Calculations on KNaCdSe2 (I-4m2) with r²SCAN yield a lowest Γ-point phonon frequency excluding acoustic modes (imaginary reported as negative) of 42.00 cm^-1, a direction-averaged optical dielectric constant of 4.740 and a n_avg (long-wavelength limit, mean over directions) of 2.177.
With r²SCAN, we obtain for BeZn₂STe₂ (P6₃mc, hexagonal) (under biaxial strain of +3% in the (112̄0) plane, other dimensions fixed) a strain energy of 18.32 meV atom⁻¹ and an average of the two in-plane principal stresses (tension taken as positive) of 3.887 GPa.
Calculations on HfPt₃S₈ (P3̄m1, trigonal) ((0001) plane strained biaxially by -1.5%) with r2SCAN+D3(BJ) (remark: without LO-TO splitting) yield a highest-frequency Γ mode without LO–TO splitting of 352 cm^-1.
Calculations on Cd₃MgSSe₃ (Pm, monoclinic) with r²SCAN yield an E_f of -1.0 eV/atom.
Calculations on AgCu2Al4 (I4/mmm) with PBEsol yield a B0 of 105 GPa.
With PET-OMat-S (machine-learned potential), we obtain for Zr₃NiAuCuAl₃ (P6̄, hexagonal) a lowest Γ-point phonon frequency excluding acoustic modes (imaginary reported as negative) of 101.8 cm^-1.
Calculations on KAg₂VO₄ (I4̄2m, tetragonal) with PBEsol (remark: without LO-TO splitting) yield a highest-frequency Γ mode without LO–TO splitting of 763 cm^-1.
Calculations on Mg3HgO4 (C2/m) with LDA yield an average volume per atom of 10 Å³/atom.
With TASK, we obtain for Mg₄GeSe₅ (I4/m, tetragonal) (under biaxial strain of +1.5% in the (001) plane, other dimensions fixed) a theoretical band-gap energy of 1.6 eV.
With r²SCAN, we obtain for InGa₃BSb₅ (R3m, rhombohedral) a lowest Γ-point phonon frequency excluding acoustic modes (imaginary reported as negative) of 31.00 cm^-1.
With r²SCAN, we obtain for Pb2TeSe6 (C2/m) (remark: doubtful: it includes the strain energy of another functional's geometry) an E_f of -0.2 eV/atom.
Calculations on ZrReSeTe₃ (P3m1, trigonal) with r2SCAN+rVV10 yield a lowest Γ-point phonon frequency excluding acoustic modes (imaginary reported as negative) of 20.22 cm^-1.
With PBEsol, we obtain for GaIn4P2As3 (Imm2) (+1% biaxial strain in the (001) plane) (remark: without LO-TO splitting) a highest-frequency Γ mode without LO–TO splitting of 315 cm^-1.
Calculations on TiIrCoAl (F4̄3m, cubic) (at a pressure of 4 GPa) with PBEsol yield a Fermi velocity averaged over the Fermi surface of 3.324 10⁵ m/s and a maximum atom-resolved spin moment of 0.917 μB.
With HSE06, we obtain for LaScRu (P4/nmm, tetragonal) an average DOS within approximately ±0.2 eV of the Fermi level of 0.560 states/eV per atom.
With WC, we obtain for GaSc2BP4 (Pm) an average DOS within approximately ±0.2 eV of the Fermi level of 0.210 states/eV per atom.
Calculations on FrLuO₂ (P6₃/mmc, hexagonal) with r2SCAN+D3(BJ)-ATM yield an effective mass of electrons of 0.39 m₀.
Calculations on ordered MgTe₀.₅S₀.₅ (Pm, monoclinic) with PBEsol yield an average volume per atom of 27 Å³/atom.
With r²SCAN, we obtain for B2NP (Pmn21) (at 3 GPa) a lowest Γ-point phonon frequency excluding acoustic modes (imaginary reported as negative) of 236.4 cm^-1, a directionally averaged lattice thermal conductivity κL at 300 K of 69.26 W m⁻¹ K⁻¹ and a lattice thermal conductivity (κxx + κyy + κzz)/3 at 300 K with one isotope per element of 73.54 W m⁻¹ K⁻¹.
Calculations on IrGaS (Pmn2₁, orthorhombic) with TASK yield a hole conductivity effective mass (directional harmonic mean) of 0.337 m₀.
Calculations on SiO₂ (C222₁, orthorhombic) with r²SCAN (remark: without LO-TO splitting) yield a highest-frequency Γ mode without LO–TO splitting of 1259 cm^-1. Measurements on SiO2 (rutile (stishovite), P42/mnm) find a highest zone-centre phonon of 967 cm⁻¹ (Raman scattering).
With LAK, we obtain for TaW₃Mo₄ (Pmmm, orthorhombic) ((100) plane strained biaxially by +0.75%) an average DOS within approximately ±0.2 eV of the Fermi level of 0.461 states/eV per atom.
Calculations on Mg₂AlNO₂ (Cmc2₁, orthorhombic) with r²SCAN yield a static εr of 7.
With SCAN+rVV10, we obtain for BaHfS₃ (R3̄c, rhombohedral) an effective mass of electrons of 0.32 m₀.